formula & space group & system & functional & remark & result & experiment \\
\hline
ordered AlAs0.8Sb0.2 & #82 & - & r2SCAN meta-GGA & - & mean atomic volume 24.1 Å³ per atom & - \\
B1 uranium arsenide & - & - & DFT-LDA & - & formation energy from the elements -0.50 eV atom⁻¹ & formation enthalpy = -1.214 eV/atom (298.15 K, National Bureau of Standards selected thermochemical value) \\
UGa & Cmmm & started as Cmcm & DFT (PBEsol) & - & crystal density 13.42 g/cm3; ⟨dNN⟩ 2.602 Å; lattice constant a 5.350 Å; b 10.67 Å; lattice constant c 5.337 Å; smallest separation between any gallium atom and another atom 2.638 Å & - \\
rubidium sodium tantalum oxide (Rb2NaTa3O9) & #164 & on the lattice of K2NaTa3O9 & TASK & - & average electron effective mass 0.43 m_0 & - \\
C3H5NSe2 & #2 & - & HSE06+D3(BJ) & doubtful: it includes the strain energy of another functional's geometry & formation energy from the elements -0.02 eV atom⁻¹ & - \\
lead tin selenide (PbSnSe2) & #38 & - & r2SCAN+rVV10 & - & mean atomic volume 27.5 Å³ per atom & - \\
C2N3Ti8 & #12 & at 12 GPa & r2SCAN meta-GGA & - & calculated energy gap 0.00 eV & - \\
C4H3N3 & Pc & at 3 GPa & PBEsol+D3(BJ) & - & calculated energy gap 4.18 eV & - \\
barium calcium selenide (Ba2CaSe3) & #164 & - & OFR2 & - & hole effective mass (harmonic mean over directions) 0.514 m_0 & - \\
AsMnNaO4 & #82 & spins parallel & HSE06 hybrid DFT & - & magnetization M 0.71 μB per atom & - \\
nickel indium selenide (Ni3In2Se2) & #166 & -1% biaxial strain in the (0001) plane & r2SCAN meta-GGA & - & mean atomic volume 17.0 Å³ per atom & - \\
Hf3S4SeTe & #156 & +1.6% biaxial strain in the (0001) plane & HSE06+D3(BJ) & - & calculated energy gap 0.00 eV & - \\
CrFe2Ni5 & I4/mmm & -1% biaxial strain in the (001) plane & r2SCAN meta-GGA & doubtful: it relaxed to a cell whose proportions differ from the given one's by over 8% & calculated energy gap 0.00 eV & - \\
intermetallic CaCd & #62 & - & HISS & - & Debye temperature from elastic wave velocities 202.3 K & - \\
intermetallic Ti5Ir3 & #229 & - & HSE12s & - & νH 0.351; polycrystalline P-wave velocity 5.313 km/s; polycrystalline shear wave velocity 2.547 km/s; Debye temperature from elastic wave velocities 347.6 K & - \\
molybdenum sesquisulfide (Mo2S3) & #11 & +1.5% biaxial strain in the (001) plane & DFT (PBEsol) & - & mean atomic volume 16.2 Å³ per atom & unstrained Mo2S3 (P21/m): volume = 16.48 Å³/atom (diffraction) \\
intermetallic IrCo6Pt & #187 & - & DFT (PBEsol) & - & C44 110.7 GPa; νH 0.296; polycrystalline P-wave velocity 5.432 km/s; polycrystalline shear wave velocity 2.923 km/s; Debye temperature from elastic wave velocities 430.1 K & - \\
Ni5Si & P-62m & - & MACE-MPA-0 (machine-learned potential) & - & B0 196 GPa & - \\
intermetallic WPd12 & #204 & - & r2SCAN meta-GGA & - & B0 175 GPa & - \\
wurtzite MgSe & P63mc & -0.75% uniaxial strain along [11-20] & GLLB-SC & - & calculated smallest valence-to-conduction band gap at the same k-point 5.027 eV & unstrained MgSe (zincblende, F-43m): band gap = 4.0 eV \\
ordered PbSe0.5Te0.5 & #227 & - & r2SCAN+SOC & doubtful: it includes the strain energy of another functional's geometry & relative energy vs. Imma ordering -13.83 meV per atom & - \\
SeTe5Zn6 & #23 & - & MACE-MPA-0 (machine-learned potential) & - & formation energy from the elements -0.37 eV atom⁻¹ & - \\
beta-vanadium pentoxide & - & +1% biaxial strain in the (001) plane & MS-PBEl & - & calculated smallest valence-to-conduction band gap at the same k-point 2.031 eV & unstrained V2O5 (Pmmn): smallest direct gap = 2.3 eV (powder, diffuse reflectance) \\
C6Si5Zr & #115 & - & DFT (PBEsol) & - & formation energy from the elements -0.13 eV atom⁻¹ & - \\